First-principles data

We ran DFT-PBEsol on NaBiTi2O6 (space group R3) (+1.6% uniaxial strain along [0001]) and found that its lowest q = 0 optical phonon frequency ν_opt (minus sign if imaginary) is 101.3 1/cm, its ε∞ (isotropic average) is 6.534, its isotropically averaged refractive index n(λ → ∞) is 2.556 and its birefringence (ne − no) is -0.228. As measured, Na0.5Bi0.5TiO3 (alloy, R3c) has a refractive index of 2.346 (film, at 2066 nm, ellipsometry).

We ran DFT-PBEsol on monoclinic MoCrC2Se2 (space group P2/m) and found that its computed energy gap is 0.00 eV.

We ran GW (G₀W₀@PBE) on monoclinic ordered GaP0.5As0.5 (space group Pm) and found that its computed energy gap is 1.70 eV. Experiment gives GaP0.5As0.5 (alloy, F-43m) a band gap of 2.05 eV.

When orthorhombic CoCuAl (space group Imma) is calculated with MACE-MPA-0 (machine-learned potential), the volume per atom is 12.6 Å³/atom.

We ran HSE06@PBE on trigonal ordered MoSe0.5Te1.5 (space group P3m1) and found that its computed energy gap is 1.01 eV.

We ran DFT-r2SCAN on tetragonal ThGeO4 (space group I41/a) (+0.75% biaxial strain in the (001) plane) and found that its a-axis lattice constant is 5.191 Å, its c lattice constant is 11.46 Å, its volumetric mass density is 7.931 g/cc, its average nearest-neighbour interatomic distance is 1.879 Å, its shortest Ge–X distance (X in the first shell) is 1.774 Å and its largest Ge–ligand distance in the first coordination shell is 1.774 Å. Measurements on unstrained ThGeO4 (I41/a) find a = 5.138, c = 11.537 Å (powder diffraction refinement). Measurements on unstrained ThGeO4 (scheelite (α), I41/a) find a density of 7.98 g/cm³ (directly measured density).

When a sheet of Pt4Tl2Bi3Br3 (on the lattice of Pt4Tl2Bi3I3) is calculated with HSE06@PBE, the computed direct gap Eg,dir is 1.761 eV.

When monoclinic In3Cu5O4 (space group C2/m) is calculated with DFT-PBE, the a-axis lattice constant is 7.936 Å, the unit-cell parameter b is 5.965 Å, the c lattice constant is 9.110 Å, the volumetric mass density is 5.671 g/cc, the average nearest-neighbour interatomic distance is 2.002 Å and the conventional unit-cell parameter β is 99.60 degrees.

We ran optB86b-vdW on cubic CoFe2O4 (space group Fd-3m) and found that its N(E) within ~0.4 eV of EF is 0.794 states/eV per atom, its spin polarization P close to the Fermi level is -90.69 % and its maximum site-projected spin moment is 2.243 μ_B.

We ran DFT-PBEsol on monoclinic Si4CSn3 (space group Pm) and found that its volume per atom is 21.6 Å³/atom.

We ran PBE+U on monoclinic Tb2FeAlO6 (space group P21/c) and found that its enthalpy of formation is -3.31 eV/atom.

We ran DFT-PBEsol on Cd4Si3GeN8 (space group P1) and found that its electron effective mass m* is 0.26 m₀.

When monoclinic CuInW2O8 (space group P2) (+2% uniaxial strain along [001]) is calculated with DFT-r2SCAN (remark: doubtful), the electron effective mass m* is 2.07 m₀.

We ran MACE-MPA-0 (machine-learned potential) on trigonal IrAl (space group P3m1) (-1% biaxial strain in the (0001) plane) and found that its ΔE vs. the undeformed cell is 3.073 meV per atom and its direction-averaged in-plane stress σip (positive for tension) is -3.470 GPa.

We ran DFT-PBEsol on an isolated sheet of BiSbSe2Te and found that its computed direct gap Eg,dir is 1.142 eV.

When cubic RuRhNiAl (space group F-43m) is calculated with DFT-r2SCAN, the N(E) within ~0.2 eV of EF is 0.509 states/eV per atom, the mean Fermi velocity ⟨vF⟩ is 4.001 10⁵ m/s, the spin polarization P close to the Fermi level is 38.49 % and the maximum site-projected spin moment is 1.089 μ_B.

We ran DFT-PBEsol on cubic LaFeAl2O6 (space group Fm-3m) (remark: not the ground state; doubtful) and found that its N(E) within ~0.2 eV of EF is 0.293 states/eV per atom and its spin polarization P close to the Fermi level is -61.85 %.

We ran PET-OMat-S (machine-learned potential) on monoclinic ordered PtNiGe0.5Si1.5 (space group Pm) (-1.6% biaxial strain in the (001) plane) and found that its ΔE vs. the undeformed cell is 5.827 meV per atom and its direction-averaged in-plane stress σip (positive for tension) is -4.161 GPa.

We ran PET-OMat-S (machine-learned potential) on rhombohedral ordered Y3Sc0.5In0.5N4 (space group R-3m) (-1% biaxial strain in the (10-10) plane) and found that its volume per atom is 13.9 Å³/atom.

We ran DFT-PBEsol on SrZnPF (space group P4/nmm) and found that its enthalpy of formation is -1.93 eV/atom.

When tetragonal Pb3ZrTi2O9 (space group P4mm) (+1% biaxial strain in the (001) plane) is calculated with DFT-PBEsol, the computed direct gap Eg,dir is 1.874 eV.

When triclinic CuH4CoO4 (space group P-1) is calculated with rVV10, the volume per atom is 8.3 Å³/atom.

When tetragonal PbCaZr2O6 (space group P4/mmm) is calculated with DFT (LDA), the computed direct gap Eg,dir is 2.859 eV.

We ran PET-OMAD-S (machine-learned potential) on monoclinic NbMo3 (space group P2/m) and found that its volume per atom is 15.8 Å³/atom.

We ran PW91 on TiIrO4 (space group Cmmm) (+1.8% shear strain between [010] and [100]) and found that its N(E) within ~0.2 eV of EF is 0.382 states/eV per atom, its ΔE vs. the undeformed cell is 0.323 meV per atom and its τ is 0.532 GPa.

We ran DFT (LDA) on GaSe (space group P63/mmc) and found that its volume per atom is 23.7 Å³/atom. Experimentally, GaSe (P-6m2) has a volume of 24.14 Å³/atom (diffraction).

When t-ZrO2 is calculated with DFT-PBEsol, the ε∞ (isotropic average) is 5.546, the isotropically averaged refractive index n(λ → ∞) is 2.355 and the birefringence (ne − no) is -0.157. In the lab, it shows an electronic permittivity of 4.9 (tetragonal, average over directions). In the lab, ZrO2 (baddeleyite, P21/c) shows a size of the birefringence of 0.07 (single crystal, at 589 nm). In the lab, ZrO2 (tetragonal, P42/nmc) shows a refractive index of 2.05 (film, visible region, approximate).

When an isolated sheet of WSSe is calculated with DFT-r2SCAN, the computed direct gap Eg,dir is 1.796 eV.

We ran DFT-PBE on monoclinic HfVO4 (space group P21) (spins ferromagnetic) and found that its a-axis lattice constant is 4.943 Å, its unit-cell parameter b is 5.047 Å, its c lattice constant is 5.113 Å, its volumetric mass density is 7.750 g/cc, its average nearest-neighbour interatomic distance is 1.985 Å and its conventional unit-cell parameter β is 99.64 degrees.

When HfOS (space group P213) is calculated with optB88-vdW, the computed direct gap Eg,dir is 3.447 eV.

We ran MACE-MPA-0 (machine-learned potential) on tetragonal ordered Sr0.5Ca0.5HfO3 (space group I-42m) and found that its lowest q = 0 optical phonon frequency ν_opt (minus sign if imaginary) is -127.4 1/cm.

When cubic PtNiSi (space group F-43m) is calculated with DFT-PBEsol, the N(E) within ~0.2 eV of EF is 0.514 states/eV per atom, the mean Fermi velocity ⟨vF⟩ is 5.595 10⁵ m/s, the Hill-averaged shear modulus GH is 46.34 GPa, the aggregate Young's modulus Y (VRH) is 129.4 GPa, the C11 is 249.4 GPa and the C12 is 189.0 GPa.